Calculated properties

1. HgK2Cl4 (C2/m): DFT-HSE06 V/N 30.2 Å³ per atom [lab value: HgK2Cl4 (Pnma): volume 30.60 Å³/atom (diffraction)]
2. InMnHf2 (110) surface (P4/mmm), slab thickness = 8.9 Å: DFT-r2SCAN specific surface energy 1.79 J m-2